Computed values

- zinc aluminate spinel, -0.75% axial strain in the [110] direction: r2SCAN (remark: without LO-TO splitting) highest Γ-point phonon frequency 784 1/cm; vs experiment: unstrained ZnAl2O4 (Fd-3m): highest zone-centre phonon 758 cm⁻¹ (single crystal, Raman)
- InSe (space group Pnnm): PBEsol (remark: without LO-TO splitting) highest Γ-point phonon frequency 224 1/cm; vs experiment: InSe (gamma (layered), R3m): highest zone-centre phonon 227 cm⁻¹ (Raman)
- Sn2Ge7Si3 (space group P3m1): GFN1-xTB (tight binding) (remark: without LO-TO splitting) highest Γ-point phonon frequency 424 1/cm
- chalcopyrite cadmium tin arsenide (space group I-42d), (100) biaxial strain, ε = -1%: r2SCAN (remark: without LO-TO splitting) highest Γ-point phonon frequency 229 1/cm
- Pb2AlNbO6 (space group P4/mmm): MACE-MPA-0 (machine-learned potential) (remark: without LO-TO splitting) highest Γ-point phonon frequency 655 1/cm
- strontium magnesium arsenide Sr2MgAs2 (space group Cmc2_1): r2SCAN (remark: without LO-TO splitting) highest Γ-point phonon frequency 282 1/cm
- Ba2LuPO6 (space group Fm-3m), (001) biaxial strain, ε = +1.6%: HISS+SOC (remark: without LO-TO splitting) highest Γ-point phonon frequency 796 1/cm
- delafossite LaCuO2 (space group R-3m), +1.2% biaxial strain in the (0001) plane: PBEsol+U (remark: without LO-TO splitting) highest Γ-point phonon frequency 635 1/cm; vs experiment: unstrained LaCuO2 (3-layer polytype, R-3m): highest zone-centre phonon 652 cm⁻¹ (powder, Raman)
- InVO4 (indium vanadate) (space group Cmcm): PET-OMAD-S (machine-learned potential) (remark: without LO-TO splitting) highest Γ-point phonon frequency 922 1/cm; vs experiment: highest zone-centre phonon 918 cm⁻¹ (Raman)
- strontium palladium fluoride SrPdF6 (space group Fm-3m), (001) biaxial strain, ε = +2%: HSE06 (remark: without LO-TO splitting) highest Γ-point phonon frequency 620 1/cm
- SrGeO2 (space group Pmmn): MACE-MPA-0 (machine-learned potential) (remark: doubtful: it relaxed to a cell whose proportions differ from the given one's by over 8%; without LO-TO splitting) highest Γ-point phonon frequency 719 1/cm
- WCu6Sn (space group P4/mmm): PBEsol (remark: without LO-TO splitting) highest Γ-point phonon frequency 242 1/cm
- FePt2Pd intermetallic (space group P4/mmm): HSE06 (remark: not the ground state; without LO-TO splitting) highest Γ-point phonon frequency 256 1/cm
- 15R-silicon carbide (space group R3m), -1.6% axial strain in the [11-20] direction: HSE06 (remark: without LO-TO splitting) highest Γ-point phonon frequency 966 1/cm; vs experiment: unstrained SiC (15R, R3m): highest zone-centre phonon 965 cm⁻¹ (Raman)
- RuCuAl2 intermetallic (space group Fm-3m): HSE06 (remark: without LO-TO splitting) highest Γ-point phonon frequency 323 1/cm
- Cu2Sn2AsBiSb2 (space group C2): r2SCAN (remark: without LO-TO splitting) highest Γ-point phonon frequency 252 1/cm
- PbHg4SeTe4 (space group R3m): GAM (remark: without LO-TO splitting) highest Γ-point phonon frequency 118 1/cm
- ordered In0.8Ga0.2As0.8Sb0.2 (space group I-4m2), (001) biaxial strain, ε = -0.75%: PBEsol (remark: without LO-TO splitting) highest Γ-point phonon frequency 237 1/cm
- delta-Al3Ni2 (space group P-3m1): HISS (remark: without LO-TO splitting) highest Γ-point phonon frequency 383 1/cm
- Rh2In2Sn intermetallic (space group P-3m1), (0001) biaxial strain, ε = +3%: HSE06 (remark: without LO-TO splitting) highest Γ-point phonon frequency 203 1/cm
- NiSiO3 (nickel metasilicate) (space group R3c): r2SCAN (remark: without LO-TO splitting) highest Γ-point phonon frequency 824 1/cm
- BeO (beryllium oxide) (space group P4_2/mnm), +1% axial strain in the [110] direction: PBEsol (remark: without LO-TO splitting) highest Γ-point phonon frequency 966 1/cm; vs experiment: unstrained BeO (bromellite, P63mc): highest zone-centre phonon 1097 cm⁻¹ (Raman)
- ordered ZnS0.25Se0.75 (space group P3m1): r2SCAN (remark: without LO-TO splitting) highest Γ-point phonon frequency 316 1/cm
- AgYPd2 intermetallic (space group P4/mmm): HSE06 (remark: without LO-TO splitting) highest Γ-point phonon frequency 186 1/cm